Simulation summary

Within DFT-PBEsol, a (010)-oriented slab of cadmium mercury telluride (Cd2HgTe3) (~14 Å thick ({110} of the parent cubic lattice), outermost Te replaced by Se) is found to have a mean NN distance of 2.710 Å, a separation of the outermost nuclei along the surface normal of 11.47 Å and a shortest interatomic distance between a substituted site and the remainder of the film of 2.628 Å.
Within r²SCAN+rVV10, the (110) surface of TiRuRhAl in F-43m (6.4 Å film) is found to have a work function of 4.57 eV.
The (100) surface of Ca2CuO3 in Immm (8.1 Å film) was studied in DFT-HSE06 (remark: doubtful: it includes the strain energy of another functional's geometry), where its surface formation energy equals 1.57 J/m^2.
CoPd4Al5 in P4/mmm was studied in DFT-r2SCAN (remark: without LO-TO splitting), where its highest phonon wavenumber at q = 0 (without LO–TO splitting) equals 393 cm⁻¹.
The In_{Ca} defect in tetragonal strontium calcium germanide (SrCaGe) in #129 (1 out of 8) was studied in DFT-HSE06 (remark: doubtful), where its calculated maximum gap around the Fermi energy equals 0.339 eV.
Within MACE-MPA-0+D3(BJ) (machine-learned potential), a sheet of Sb2Te5 in C2/m (1 layer) is found to have an enthalpy of formation of 0.19 eV/atom.
Within DFT-HSE06, the Cd_{In} defect in tetragonal La-Pd-In-Ga compound LaPdIn4Ga2 in #123 (1 out of 16) is found to have a ΔE_sub of 0.00 eV.
Within HSE12, trigonal hafnium zirconium tantalum sulfide (Hf2Zr2TaS10) in #164 is found to have an average DOS within approximately ±0.4 eV of the Fermi level of 0.157 states/eV per atom.
Within DFT-r2SCAN, the Sr_{Ca}[0] defect (site 3 of 3) in orthorhombic ordered Sr0.25Ca0.75Ag in #25 (32-atom cell, μ_i = μ_i(pure element)) is found to have an E_f of 0.07 eV.
Within DFT-r2SCAN, a (0001) slab of rhombohedral magnesium vanadium oxide (Mg3V2O8) in #166 (d_slab = 9.1 Å) is found to have an ionisation energy of 7.28 eV.
Within DFT-r2SCAN, Ni substituting for Co in TiCo in Pm-3m (1 in 16) (remark: doubtful) is found to have an average DOS within approximately ±0.4 eV of the Fermi level of 0.664 states/eV per atom, a spin polarisation near the Fermi level of 50.14 %, a cell spin magnetic moment of 11.88 μ_B and a largest single-site spin moment (m_max) of 1.403 μ_B.
A neutral Ti vacancy (site 1 of 3) in Ti3PtSi4 in Pm (32-atom cell) was studied in DFT-r2SCAN, where its average displacement of first-nearest-neighbor atoms away from the defect site equals -0.115 Å and its maximum change in position of a host atom equals 0.180 Å.
orthorhombic AgLaSrSTe2 in #63 was studied in PBEsol+D3 (remark: doubtful: it includes the strain energy of another functional's geometry), where its enthalpy of formation equals -1.42 eV/atom.
A (010)-oriented slab of Sc-Ni-Zn compound Sc2Ni2Zn (~8 Å thick, indexed on the ordered crystal's axes, outermost Ni replaced by Ir) was studied in HISS, where its work function equals 3.84 eV.
A (100) slab of tetragonal strontium copper gallium silicide (SrCuGaSi2) in #119 (d_slab = 8.5 Å) was studied in MACE-MPA-0 (machine-learned potential), where its surface formation energy equals 0.77 J/m^2.
Within r²SCAN+D3(BJ)-ATM, the Te_{Br} defect in triclinic PdSe6Br2 in #2 (1 out of 6) is found to have a cell spin magnetic moment of 1 μ_B and a largest single-site spin moment (m_max) of 0.275 μ_B.
orthorhombic strontium rhodium iridium germanide (SrRhIrGe2) in #22 was studied in optB88-vdW, where its average DOS within approximately ±0.4 eV of the Fermi level equals 0.321 states/eV per atom.
tetragonal Co-Ga compound Co8Ga in #139 was studied in DFT-HSE06 (remark: doubtful: it includes the strain energy of another functional's geometry), where its enthalpy of formation equals -0.12 eV/atom.
Within DFT-r2SCAN, the V_{Br}[0] defect (site 2 of 2) in orthorhombic PdTl2ClBr3 in #38 (supercell size: 28 atoms) is found to have a calculated maximum gap around the Fermi energy of 0.957 eV and a calculated HOMO-LUMO energy gap ΔE_HL of 0.661 eV.
The Zr_{V} defect in 211 MAX phase AlV2C (1 out of 16) was studied in MACE-MPA-0 (machine-learned potential), where its ΔE_sub equals 0.38 eV.
Au substituting for Ge in GeS2 in P42/nmc (1 in 8) was studied in SCAN+rVV10, where its cell spin magnetic moment equals 1 μ_B and its largest single-site spin moment (m_max) equals 0.105 μ_B.
Within DFT-HSE06, the Ca_{Ir}[0] defect in tetragonal Ca-Nb-Ir compound CaNb2Ir2 in #139 (supercell size: 25 atoms) is found to have an average DOS within approximately ±0.4 eV of the Fermi level of 0.544 states/eV per atom.
Within AM05, the (110) surface of TaPtCuZn in F-43m (4.3 Å film) (remark: doubtful: it includes the strain energy of another functional's geometry) is found to have a surface formation energy of 2.18 J/m^2.
The O_{i}[0] defect in trigonal MoTaCN in #164 (supercell size: 32 atoms) was studied in DFT-r2SCAN, where its reflectance at 589 nm equals 55.36 %, its real refractive index (589 nm) equals 3.435, its k at 589 nm equals 3.333, its real refractive index (193 nm) equals 2.211 and its k at 193 nm equals 1.935.
A two-dimensional (2D) nanosheet of trigonal PoSbBr in #156 (N = 2 layers) was studied in DFT (LDA) (remark: doubtful), where its CBM depth below vacuum equals 6.36 eV.
A (100) slab of tetragonal magnesium ruthenium germanide (MgRu2Ge2) in #139 (d_slab = 4.2 Å) was studied in PET-OMAD-S (machine-learned potential), where its surface formation energy equals 1.68 J/m^2.
Within vdW-DF-cx, a (010) slab of pyrite-type PdSe2 (d_slab = 15.0 Å) is found to have a calculated band gap E_g of 0.00 eV. In experiments on bulk PdSe2 (Pbca), the band gap is 0.4 eV (powder, resistivity).
Fe substituting for B in chalcopyrite CuBSe2 in I-42d (1 in 10) was studied in evGW@r²SCAN (remark: doubtful), where its calculated maximum gap around the Fermi energy equals 1.811 eV and its calculated HOMO-LUMO energy gap ΔE_HL equals 1.811 eV.
A (001) slab of orthorhombic potassium zirconium fluoride (KZrF5) in #71 (d_slab = 4.6 Å) was studied in DFT-PBEsol, where its surface formation energy equals 0.18 J/m^2.
Within DFT-r2SCAN, the Al_{Ge} defect in orthorhombic MnGeN2 (1 out of 8) (remark: doubtful) is found to have a cell spin magnetic moment of 0.001 μ_B and a largest single-site spin moment (m_max) of 3.977 μ_B.
Within DFT-HSE06, a (100) slab of tetragonal cesium lithium magnesium sulfide (CsLiMgS2) in #119 (d_slab = 8.3 Å) is found to have an ionisation energy of 5.67 eV.
Within DFT-PBEsol, the Ni_{Sb}[0] defect in trigonal zirconium titanium nickel antimonide (Zr3Ti3NiSb2) in #157 (27-atom cell, μ_i = μ_i(pure element)) is found to have an E_f of 2.14 eV.